Calculated properties

With PBE, we obtain for the (110) face of cubic CsRbPtCl6 [F-43m] (11.0 Å film) a computed band gap of 1.91 eV.

Calculations on Nb5VAs2 [P-4m2] with PBEsol yield a computed band gap of 0.00 eV.

With HSE06@PBE, we obtain for the (110) face of cubic GaP (5.8 Å film) a computed band gap of 1.10 eV. In the lab, bulk GaP (zincblende, F-43m) shows a band gap of 2.3 eV (300 K).

With PBE, we obtain for the (11-20) face of trigonal InAl2Sb3 [P3m1] (8.8 Å film) a computed band gap of 0.72 eV.

Calculations on delafossite AgAlO2 [R-3m] with HSE06@PBE yield a computed band gap of 2.64 eV. Experimentally, it has a band gap of 3.2 eV (3-layer polytype, powder, diffuse reflectance).

Calculations on trigonal AlBN2 [P3m1] with GW (G0W0 from PBE) yield a computed band gap of 5.59 eV.

With WC, we obtain for the (001) face of orthorhombic Ta2NbSi6 [C222] (6.6 Å film) a computed band gap of 0.00 eV.

With B3LYP, we obtain for orthorhombic ZrSi2O6 [C222] a computed band gap of 6.90 eV.